First-principles data

compound  symmetry  system  experimental value  method  remark  result
AuNiPdSn  P3m1, trigonal  -3% (11-20) biaxial strain  -  DFT-PBE  -  computed bandgap energy 0.00 eV
TiTaNb2Ru4  Amm2, orthorhombic  -  -  DFT-PBEsol  -  mean atomic volume 15.1 Å^3/atom
NiCu4  R-3m, rhombohedral  -  -  PET-OMat-S (machine-learned potential)  -  C44 49.09 GPa; Hill-averaged Poisson ratio 0.329; longitudinal sound speed in the polycrystalline material 5.107 km/s; v_t (polycrystal) 2.581 km/s; Θ_D (elastic) 381.4 K
AuAg3In  R3m, rhombohedral  -  -  PET-OMAD-S (machine-learned potential)  without LO-TO splitting  highest optical phonon frequency at Γ 172 cm-1
Y2SSe2  P-6m2, hexagonal  +1% (0001) biaxial strain  -  DFT-PBE  -  computed lowest direct band-gap energy E_dir 1.632 eV
Ti3HfSi4  Pmmm  on the lattice of Ti3VSi4  -  DFT-PBEsol  -  density of states within about 0.2 eV of the Fermi energy 0.532 states/eV per atom
BaHg2SnO5  P3m1, trigonal  -  -  revPBE+D3(BJ)  doubtful  density of states within about 0.2 eV of the Fermi energy 0.196 states/eV per atom
CdAlGaS4  I-4, tetragonal  -3% (110) biaxial strain  -  HSEsol  -  computed bandgap energy 3.30 eV
KYCd2Cl8  Cm  -  -  PET-OMAD-S+D3(BJ) (machine-learned potential)  -  formation energy -1.65 eV atom⁻¹
Au2In3Sb  R3m  -  -  DFT-PBEsol  -  theoretical density 9.948 g/cm³; average nearest-neighbor distance 2.830 Å; cell length a 4.649 Å; unit-cell parameter c 23.01 Å; average distance from the Sb site to its 4 nearest neighbors 2.866 Å
rock-salt BiSe  -  -  volume 26.87 Å³/atom (diffraction)  PET-OMat-S (machine-learned potential)  -  mean atomic volume 29.0 Å^3/atom
cubic perovskite PbTiO3  -  -  PbTiO3 (tetragonal perovskite, P4mm): bulk modulus 85.7 GPa (X-ray diffraction)  DFT-PBEsol  -  bulk modulus B_0 196 GPa
ordered Sn0.5Si0.5O2  Cmmm, orthorhombic  +0.5% (010) biaxial strain  -  DFT-PBEsol  -  strain energy E_s 1.018 meV per atom; half-trace of the in-plane stress tensor (compression negative) 3.548 GPa
α-PbO2-type SnO2  -  -  SnO2 (Pbcn): band gap 3.74 eV (film, optical transmission)  DFT-PBEsol  -  computed lowest direct band-gap energy E_dir 1.261 eV
Cs2AuLuI6  P4/mmm  -  -  PET-OMat-S (machine-learned potential)  -  mean atomic volume 46.9 Å^3/atom
In3Al2BN6  P31m  +0.5% uniaxial strain along [0001]  -  DFT-PBE  -  computed lowest direct band-gap energy E_dir 0.734 eV